Calculated properties

Crystal  Symmetry  Functional  Cell volume per atom [Å³/atom]  expt.
Rb2Se3  Cmc21, #36  r2SCAN+rVV10  33.0  volume = 34.02 Å³/atom (diffraction)
Al4CoU  P-62m, #189  r²SCAN  16.5  volume = 16.61 Å³/atom (293 K, diffraction)
HgMg12O36Zn23  Cm, #8  r2SCANh  11.8  -
HoLi3P2  P-3m1, #164  r²SCAN  15.9  -